| formula | space group | case | lab value | theory | result |
|---|---|---|---|---|---|
| O8SiTiZr2 | #119 | +2% biaxial (001) strain at constant perpendicular cell length | - | B3LYP | calculated band gap 5.4 eV |
| AgCuPdSn | #6 | - | - | PBEsol | energy of formation -0.2 eV/atom |
| rock salt indium nitride | #225 | - | InN (P63mc): volume 15.39 Å³/atom (diffraction) | r2SCAN | volume 13 Å³/atom |
| C2Si7Sn3 | #156 | - | - | PET-OMAD-S (machine-learned potential) | lowest optical phonon at the zone centre (negative if imaginary) -263.6 cm⁻¹ |
| HgS4SeZn4 | #160 | - | - | MACE-MPA-0 (machine-learned potential) | shear modulus (Hill average) 26.15 GPa; Young's modulus (Hill average) 68.66 GPa; elastic constant C11 96.03 GPa; elastic constant C12 46.25 GPa; elastic constant C13 37.32 GPa; elastic constant C33 117.4 GPa |
| r-boron nitride | - | - | optical gap 5.95 eV (3-layer polytype, 8 K, micro-photoluminescence) | rVV10 | calculated band gap 4.1 eV |
| zinc selenide (ZnSe) | #129 | - | ZnSe (F-43m): volume 22.76 Å³/atom (diffraction) | r²SCAN+rVV10 | volume 22 Å³/atom |
| lithiated spinel lithium nickel oxide | - | - | LiNiO2 (R-3m): band gap 0.4 eV (powder) | PBEsol | calculated band gap 0.0 eV |
| IrNiSi4 | #166 | - | - | PBE | energy of formation -0.4 eV/atom |
| InGaAlP3 | Pmm2 | - | - | PBEsol | volume 22 Å³/atom |
| CuFPPb | #123 | - | - | LDA (VWN) | density of states within about 0.2 eV of the Fermi level 0.232 states/eV per atom; mean Fermi velocity 9.492 10⁵ m/s |
| Al7As4GaP4 | #25 | - | - | GFN1-xTB (tight binding) | volume 22 Å³/atom |